Simulation summary

Q: What does DFT-r2SCAN give for Mn₄PN₅ in #5?
A: The volume per atom is 10.8 Å^3/atom.

Task: estimate the DFT-r2SCAN result for ScMnAl in #91.
Answer: E_f -0.41 eV per atom

Q: What does PBE+U give for LiFe4CrO8 in C2/m?
A: The max. atomic moment is 3.85 μ_B, the magnetic polarization J is 0.24 T and the FM stabilisation energy against the most favourable competing order is -259 meV per magnetic atom.
When Li0.5Fe2Cr0.5O4 (alloy, spinel) is measured, the saturation moment per atom is 0.214 μB (0 K).

Task: estimate the DFT-r2SCAN result for SrNi₅Ga₃ in #63.
Answer: magnetic moment per atom 0.00 μ_B/atom

Task: estimate the r²SCAN+rVV10 result for Nb₂O₃I₄ in #5.
Answer: E_f -1.58 eV per atom

Q: What does r²SCAN+rVV10 give for CaMnF₅ in #15?
A: The calculated minimum direct band gap is 1.51 eV.

Q: What does rev-vdW-DF2 give for KDyS₂ in #166?
A: The volume per atom is 25.4 Å^3/atom.
As measured, KDyS2 (R-3m) has a volume of 25.68 Å³/atom (294 K, diffraction).

Task: estimate the DFT-r2SCAN result for germanium(IV) chloride in #217.
Answer: E_f -1.08 eV per atom

Task: estimate the DFT-r2SCAN result for TmCuAu6 in Fm-3m.
Answer: mass density 16.53 g/cm^3, decomposition energy (negative if stable) 151 meV atom⁻¹ and N(EF) 0.27 per eV per atom

Q: What does r²SCAN+rVV10 give for Al₂SnTe₄ in #85?
A: The E_f is -0.43 eV per atom.

Q: What does DFT-r2SCAN give for Sr₂Mg₂ON₂ in #166?
A: The magnetic moment per atom is 0.00 μ_B/atom.

Q: What does r²SCAN+rVV10 give for KSnON in P3m1?
A: The mass density is 4.63 g/cm^3 and the cohesive energy per atom is 3.82 eV per atom.